Calculated properties

Cl substituting for S (site 8 of 8) in ZnS in P3m1 (12.5% Cl) was studied in HSE03 (remark: doubtful), where its total spin magnetic moment of the cell equals 0.125 μ_B and its maximum local spin moment equals 0.048 μ_B.
Within GGA-PBE, rhombohedral Ca2Si3C in R32 is found to have an average DOS within approximately ±0.4 eV of the Fermi level of 0.290 states/eV per atom.
Fe substituting for Ti in VTiCN in R3m (1 in 7) was studied in PET-OMat-S (machine-learned potential), where its substitutional energy equals 3.58 eV.
Within GGA-PBEsol, the (110) surface of AuCuAl4 in Cmme (4.4 Å film) is found to have a work function of 4.64 eV.
A (110)-oriented surface of orthorhombic Al4CuW in Cmme (d_slab = 4.5 Å) was studied in GGA-PBEsol, where its average DOS within approximately ±0.2 eV of the Fermi level equals 0.594 states/eV per atom.
Ba2TiRuO6 in P4/mmm was studied in SevenNet-0 (machine-learned potential), where its incompressibility equals 150 GPa.
Within HSE06@PBE, the (010) surface of GaAl2PAs2 in Imm2 (18.0 Å film) is found to have an ionisation energy of 5.67 eV.
Within GGA-PBE, a neutral molybdenum-on-aluminum antisite defect (Mo_Al) in A15 AlMo3 (32 atoms per supercell) is found to have an average displacement of first-nearest-neighbor atoms away from the defect site of 0.012 Å and a max. displacement of host atoms of 0.020 Å.
Within optB88-vdW, a (100)-oriented surface of orthorhombic Ni3Ta in Pmmn (d_slab = 4.2 Å) is found to have a work function of 5.01 eV.
Selenium substituting for phosphorus (Se_P) in tetragonal InPd5P in P4/mmm (1 out of 4) was studied in revTPSS, where its average DOS within approximately ±0.4 eV of the Fermi level equals 0.265 states/eV per atom.
K5Ba2Sb3 in I4/mmm was studied in PBE+D4, where its me* equals 0.17 m0.
Within HSE06@PBE, a (001)-oriented surface of β-TaNO (d_slab = 7.7 Å) is found to have a calculated direct band gap of 3.282 eV. Experiment gives bulk TaNO (P21/c) a smallest direct gap of 2.67 eV (powder, optical).